HSE06@PBE gives AsF<sub>5</sub> (I4/m, tetragonal) a calculated band gap of 6.05 eV. revTPSS predicts that IrRhAl<sub>2</sub> (P4/mmm, tetragonal) (under biaxial strain of -1% in the (001) plane) has an atomic volume of 13.2 A^3/atom. DFT-PBE gives Ta8C5 (R-3m) a ΔH<sub>f</sub> of -0.60 eV atom⁻¹. DFT (r2SCAN) predicts that Sc<sub>2</sub>Cd<sub>3</sub>SnO<sub>8</sub> (Cm, monoclinic) has an atomic volume of 14.0 A^3/atom. DFT-PBEsol predicts that InBN<sub>2</sub> (R3m, rhombohedral) has a harmonic mean of the directional hole effective masses of 0.341 mₑ. MACE-MPA-0 (machine-learned potential) predicts that CuNi2O4 (Fd-3m) has a bulk modulus of 139 GPa. PET-OMat-S (machine-learned potential) predicts that TaSi5C6 (P3m1) (remark: without LO-TO splitting) has a highest phonon wavenumber at q = 0 (without LO–TO splitting) of 869 1/cm. DFT-PBEsol predicts that Co<sub>3</sub>Pt<sub>2</sub>Ni<sub>3</sub> (P-4m2, tetragonal) (under biaxial strain of -1% in the (001) plane) has an atomic volume of 11.6 A^3/atom. DFT (LDA) predicts that Ba<sub>2</sub>ZrTiO<sub>6</sub> (P4mm, tetragonal) (+2% [100] uniaxial strain) has a minimum optical phonon frequency ω<sub>min</sub> at the Γ point (imaginary modes negative) of 87.76 1/cm. EAM (force field) predicts that Fe5Co4Pt2Ni3 (P4mm) has an arithmetic mean of the Voigt and Reuss shear moduli of 64.17 GPa, an isotropic Young's modulus in the Voigt–Reuss–Hill (VRH) scheme of 173.1 GPa, an elastic tensor component C<sub>11</sub> of 221.6 GPa, an elastic tensor component C<sub>12</sub> of 180.6 GPa, an elastic tensor component C<sub>13</sub> of 172.1 GPa and an elastic tensor component C<sub>33</sub> of 225.0 GPa. DFT-PBEsol predicts that SrSnO<sub>3</sub> (P6<sub>3</sub>/mmc, hexagonal) has an atomic volume of 15.0 A^3/atom. As measured, SrSnO3 (Pnma) has a volume of 13.07 Å³/atom (diffraction). r2SCAN+rVV10 gives Mo (Im-3m, cubic) a bulk modulus of 279 GPa. Measurements on it find a bulk modulus of 261 GPa (293 K). DFT-PBEsol predicts that Ba<sub>3</sub>Al<sub>2</sub>TiO<sub>8</sub> (Cm, monoclinic) has a ΔH<sub>f</sub> of -2.92 eV atom⁻¹. DFT-PBE predicts that fluorite-type AuGa<sub>2</sub> has a D(E) averaged from about 0.2 eV below to about 0.2 eV above E<sub>F</sub> of 0.326 states/eV per atom, an avg. Fermi velocity v<sub>F</sub> of 11.27 10⁵ m/s, an arithmetic mean of the Voigt and Reuss shear moduli of 16.16 GPa, an isotropic Young's modulus in the Voigt–Reuss–Hill (VRH) scheme of 44.99 GPa, an elastic tensor component C<sub>11</sub> of 83.35 GPa and an elastic tensor component C<sub>12</sub> of 62.61 GPa. DFT-PBEsol predicts that EuAu<sub>5</sub> (P6/mmm, hexagonal) (remark: doubtful) has a D(E) averaged from about 0.2 eV below to about 0.2 eV above E<sub>F</sub> of 1.191 states/eV per atom. DFT-PBE predicts that MgZn<sub>3</sub>O<sub>4</sub> (P3m1, trigonal) (+2% [0001] uniaxial strain) has an average electron effective mass of 0.21 mₑ. PET-OMat-S (machine-learned potential) gives 21R-SiC (R3m) (+1.5% uniaxial strain along [0001]) an atomic volume of 10.6 A^3/atom. When unstrained SiC (P3m1) is measured, the volume is 10.33 Å³/atom (diffraction). DFT-PBEsol predicts that IrCoNi2Si4 (Pm) (-1.2% biaxial strain in the (001) plane) has a longest center-to-vertex distance in the Si coordination polyhedron of 2.671 Å and a perpendicular strain ε<sub>⊥</sub> along the (001) normal of 1.223 %. DFT-PBEsol gives Co<sub>7</sub>AuIn<sub>4</sub> (P2/m, monoclinic) a D(E) averaged from about 0.4 eV below to about 0.4 eV above E<sub>F</sub> of 1.172 states/eV per atom, a spin polarisation of the electronic states near the Fermi level of -56.45 % and a maximum local spin moment of 1.916 Bohr magnetons. SevenNet-l3i5 (machine-learned potential) gives ZrPbS (P4/nmm, tetragonal) an atomic volume of 21.3 A^3/atom. PET-OMat-S (machine-learned potential) predicts that Pd<sub>3</sub>NiGe<sub>4</sub> (Pm, monoclinic) has an arithmetic mean of the Voigt and Reuss shear moduli of 43.20 GPa and an isotropic Young's modulus in the Voigt–Reuss–Hill (VRH) scheme of 115.9 GPa. DFT-PBEsol gives HfZr<sub>2</sub>TiO<sub>8</sub> (C222, orthorhombic) a ΔH<sub>f</sub> of -3.42 eV atom⁻¹. DFT-PBEsol gives MnNbSi2 (P21) a unit-cell parameter a of 4.751 Å, a unit-cell edge length b of 4.806 Å, a unit-cell parameter c of 4.772 Å, a crystallographic density D<sub>x</sub> of 6.223 g/cm3, an avg. NN distance r<sub>NN</sub> of 2.383 Å and a β (conventional cell) of 91.89 degrees. DFT-PBE gives Co<sub>6</sub>Sn<sub>4</sub>C (P6<sub>3</sub>/mmc, hexagonal) a unit-cell parameter a of 5.296 Å and a unit-cell parameter c of 13.16 Å.